DFT results

Q: What does r2SCAN+rVV10 give for InSb2Te4 in R-3m, No. 166?
A: The volume per atom is 31.7 Å^3/atom.

Task: estimate the r2SCAN meta-GGA result for garnet-type Ca3Dy2Ge3O12.
Answer: volume per atom 13.2 Å^3/atom

Task: estimate the r2SCAN+rVV10 result for AlGeAsO6 in P4_2nm, No. 102.
Answer: volume per atom 9.0 Å^3/atom

Q: What does r2SCAN meta-GGA give for ordered Ga0.5Al0.5P in P-4m2, No. 115?
A: The volume per atom is 20.4 Å^3/atom.

Task: estimate the r2SCAN meta-GGA result for Ta8Mo4AsS23 in Cm, No. 8.
Answer: volume per atom 20.0 Å^3/atom

Task: estimate the r2SCAN meta-GGA result for ZrAs2O7 in P-1.
Answer: volume per atom 16.3 Å^3/atom

Task: estimate the r2SCAN+rVV10 result for Li2BeSiO4 in I-42m, No. 121.
Answer: volume per atom 8.5 Å^3/atom
In experiments on Li2BeSiO4 (Pc), the volume is 8.88 Å³/atom (diffraction).

Task: estimate the r2SCAN meta-GGA result for Ti2Mo3N6 (titanium molybdenum nitride) in P6_3/mcm, No. 193.
Answer: volume per atom 10.2 Å^3/atom

Q: What does r2SCAN meta-GGA give for Mg3ScN3 (magnesium scandium nitride) in P6_3/mmc, No. 194?
A: The volume per atom is 12.1 Å^3/atom.

Task: estimate the r2SCAN meta-GGA result for Ru5OsAl7 intermetallic in I4mm, No. 107.
Answer: volume per atom 13.4 Å^3/atom

Task: estimate the r2SCAN+rVV10 result for RbY21Ni14Si14Cl14 in P-3.
Answer: volume per atom 23.4 Å^3/atom

Task: estimate the r2SCAN meta-GGA result for Co5Ni3B4 in Amm2.
Answer: volume per atom 8.6 Å^3/atom

Task: estimate the r2SCAN meta-GGA result for Zr7WN8 in Fm-3m.
Answer: volume per atom 11.8 Å^3/atom

Q: What does r2SCAN+rVV10 give for BN in R3m, No. 160?
A: The volume per atom is 5.9 Å^3/atom.
Experiment gives BN (F-43m) a volume of 5.91 Å³/atom (diffraction).

Q: What does r2SCAN meta-GGA give for InSnTe2 in R-3m?
A: The volume per atom is 31.2 Å^3/atom.

Q: What does r2SCAN+rVV10 give for Ac3TaO7 (actinium tantalum oxide) in Cmcm, No. 63?
A: The volume per atom is 16.4 Å^3/atom.

Q: What does r2SCAN+rVV10 give for Hg2In8SnSe3S13 in Cm?
A: The volume per atom is 23.7 Å^3/atom.

Task: estimate the r2SCAN meta-GGA result for V13S27 (vanadium sulfide) in P-1, No. 2.
Answer: volume per atom 19.3 Å^3/atom

Q: What does r2SCAN+rVV10 give for Cu6TeS2 in Fd-3m, No. 227?
A: The volume per atom is 16.1 Å^3/atom.

Q: What does r2SCAN meta-GGA give for Cs2CrO4 (cesium chromium oxide) in Pnma, No. 62?
A: The volume per atom is 21.3 Å^3/atom.
Measurements on Cs2CrO4 (Pnma) find a volume of 20.71 Å³/atom (diffraction).

Task: estimate the r2SCAN meta-GGA result for WRh3 intermetallic in P6_3/mmc, No. 194.
Answer: volume per atom 14.0 Å^3/atom
In the lab, it shows a volume of 14.00 Å³/atom (diffraction).

Q: What does r2SCAN+rVV10 give for CaPb2CdTe2O12 in P-3, No. 147?
A: The volume per atom is 13.5 Å^3/atom.

Q: What does r2SCANh give for Sr3Ge2Sb4 in P2_1/c, No. 14?
A: The volume per atom is 33.2 Å^3/atom.

Q: What does r2SCAN meta-GGA give for NdNiSi2 (neodymium nickel silicide) in Cmcm, No. 63?
A: The volume per atom is 17.2 Å^3/atom.